DFT results

L12 FePd3 [Pm-3m] (at 5 GPa) was studied in DFT-HSE06, where its atomic volume equals 14.1 Å³/atom.

Sn₂CuIn [P4/mmm, tetragonal] was studied in HSE03, where its DOS within ~0.2 eV of EF equals 0.335 states/eV per atom.

Within DFT-HSE06, Cs₂LiSbCl₆ [Fm3̄m, cubic] (lattice fixed to that of Cs₂LiYCl₆) is found to have a mean NN distance of 2.850 Å and an average Sb-site bond length (6 nearest neighbors) of 2.646 Å.

CaBi₂SO₃ [Cm, monoclinic] was studied in DFT-r2SCAN, where its atomic volume equals 21.3 Å³/atom.

Within DFT-HSE06, Zn4S3Se [P-4m2] (at 16 GPa) is found to have an atomic volume of 17.7 Å³/atom.

MgRuPtAl [F-43m] was studied in PET-OMat-S (machine-learned potential), where its polycrystalline longitudinal elastic wave velocity vl equals 5.329 km/s, its transverse wave speed cT in a polycrystalline solid equals 3.027 km/s and its Debye temperature ΘD from the average sound velocity equals 411.1 K.

AuCu₂Sn [P3m1, trigonal] was studied in DFT (LDA) (remark: doubtful: it includes the strain energy of another functional's geometry), where its enthalpy of formation equals 0.22 eV/atom.

Within HSE03+SOC, anosovite-type tantalum(V) nitride is found to have a calculated VBM–CBM gap of 2.08 eV.

ordered W₀.₃₇₅Mo₀.₆₂₅ [Fmmm, orthorhombic] was studied in PET-MAD-S 1.6 (machine-learned potential), where its enthalpy of formation equals 0.00 eV/atom.

CdZr2Al [P4/mmm] was studied in DFT-HSE06 (remark: doubtful: it includes the strain energy of another functional's geometry), where its enthalpy of formation equals -0.35 eV/atom.

In the lab, BAs (cubic, F-43m) shows a shear modulus of 128 GPa and a Young's modulus of 388 GPa (single crystal). Within DFT-r2SCAN, wurtzite boron arsenide is found to have a Hill shear modulus of 138.7 GPa, a VRH Young's modulus of 314.1 GPa, an elastic tensor component C11 of 345.9 GPa, an elastic tensor component C12 of 55.07 GPa, an elastic tensor component C13 of 22.69 GPa and an elastic tensor component C33 of 388.7 GPa.

Within DFT (LDA), CuRh2Pt [I4/mmm] (remark: doubtful: it includes the strain energy of another functional's geometry) is found to have an enthalpy of formation of 0.02 eV/atom.

FeRu3Pt8 [C2/m] was studied in DFT-PBEsol (remark: not the ground state; doubtful), where its DOS within ~0.4 eV of EF equals 1.124 states/eV per atom and its mixing energy relative to RuPt₂ and FePt₂ in the I4/mmm structure equals 2.107 meV per atom.

4H-Ge [P63/mmc] (-1.6% uniaxial strain along [11-20]) was studied in DFT-HSE06, where its frequency of the lowest Γ-point optical mode (negative values denote imaginary frequencies) equals 52.01 cm-1.

Within DFT-r2SCAN, B₄N₃P [Pm, monoclinic] is found to have an electron effective mass of 0.43 m₀.

Measurements on VRh (P4/mmm) find a volume of 13.58 Å³/atom (diffraction). L10 VRh was studied in PET-OMat-S (machine-learned potential), where its atomic volume equals 13.7 Å³/atom.

HfTiSi [I4/mmm, tetragonal] was studied in MACE-MPA-0 (machine-learned potential), where its frequency of the lowest Γ-point optical mode (negative values denote imaginary frequencies) equals 103.9 cm-1.

HfRhPtIn [I4̄m2, tetragonal] was studied in HSE12s, where its calculated VBM–CBM gap equals 0.00 eV.

LuScS₂O₆ClF [Pm, monoclinic] was studied in DFT-PBEsol, where its bulk elastic modulus equals 51 GPa.

tin disulfide (SnS₂) [Fd3̄m, cubic] (strained +3.6% in shear between [001] and [110]) was studied in DFT-PBEsol, where its strain energy equals 3.251 meV per atom and its shear component of the stress tensor equals 1.250 GPa.

Within DFT-PBEsol, InGaYP3 [P63mc] (remark: without LO-TO splitting) is found to have a maximum zone-center phonon frequency (no LO-TO splitting) of 360 cm-1.

Zn [R-3m] was studied in HISS, where its DOS within ~0.2 eV of EF equals 0.224 states/eV per atom and its Fermi velocity averaged over the Fermi surface equals 14.51 10⁵ m/s.

ordered Hf₀.₂Ti₀.₈S₂ [C2/m, monoclinic] (+1.6% (001) biaxial strain, out-of-plane dimension fixed) was studied in r2SCAN+rVV10, where its mean NN distance equals 2.434 Å, its minimum distance from S to its nearest neighbors equals 2.408 Å and its maximum distance from S to its first-shell neighbors equals 2.538 Å.

Cd₄HgSeTe₄ [I4̄, tetragonal] was studied in DFT-PBEsol, where its hole effective mass (harmonic mean over directions) equals 0.083 m₀, its Hill shear modulus equals 14.36 GPa, its VRH Young's modulus equals 38.80 GPa, its elastic tensor component C11 equals 59.01 GPa and its elastic tensor component C12 equals 33.35 GPa.